Calculated properties

We ran r2SCAN on a neutral interstitial O atom (O(i)) in MnNi6Zn (space group P-6m2) (24-atom cell, chemical potentials of the pure elements) (remark: doubtful) and found that its defect formation energy is -0.14 eV.

When a neutral Ga-on-Mg antisite in Mg2Pt9Ga (space group P4/mmm) (24-atom cell, from the pure elements) is calculated with r2SCAN, the defect formation energy is 0.67 eV.

We ran HISS on Hf2Sc2Zr(10-11) surface (space group R-3m) (8.2 Å thick film) and found that its computed energy gap is 0.00 eV.

When AsGaO4(110) surface (space group C2221) (10.0 Å thick film) is calculated with PBEsol+D3(BJ), the E_vac − E_CBM is 4.84 eV.

When an As substitutional on Al (As(Al)) (12-fold site) in φ-Al10Mn3 (1 in every 20 substituted) is calculated with HSE06, the density of states within about 0.4 eV of the Fermi energy is 0.340 states/eV per atom, the spin polarization near the Fermi level is -0.92 %, the net spin magnetic moment per cell is 19.37 Bohr magnetons and the maximum spin magnetic moment on a single atom is 3.608 Bohr magnetons.

When rocksalt HgTe is calculated with PBEsol, the volume is 27.1 Å3/atom. When HgTe (F-43m) is measured, the volume is 34.01 Å³/atom (diffraction).

When a neutral Fe-on-Co antisite defect (Fe(Co)) (next to 6 Co, 7 Fe and 1 Pt) in Co7Fe5Pt2 (space group C2/m) (28-atom simulation cell) is calculated with r2SCAN, the density of states within about 0.4 eV of the Fermi energy is 0.599 states/eV per atom, the spin polarization near the Fermi level is -56.37 %, the net spin magnetic moment per cell is 57.58 Bohr magnetons and the maximum spin magnetic moment on a single atom is 3.084 Bohr magnetons.

When a neutral Ga vacancy (V(Ga)) (site 4 of 6) in AsGa3NP (space group P3m1) (36-atom simulation cell) is calculated with r2SCAN+D3(BJ) (remark: doubtful), the net spin magnetic moment per cell is 1 Bohr magnetons.

When CdHgSSe(11-20) surface (space group P3m1) (8.5 Å thick film) is calculated with HSE06, the ionization energy is 6.31 eV.

We ran r2SCAN on Mg2N3Ta(100) surface (space group Cmc21) (15.2 Å thick film) and found that its E_vac − E_CBM is 1.64 eV.

When B2Hf2Mn (space group P4/mbm) is calculated with r2SCAN, the volume is 12.3 Å3/atom.

When a Ni substitutional on Ir (Ni(Ir)) in IrMoV2 (space group Fm-3m) (1 in every 8 substituted) is calculated with PBEsol, the energy of substitution is 1.02 eV.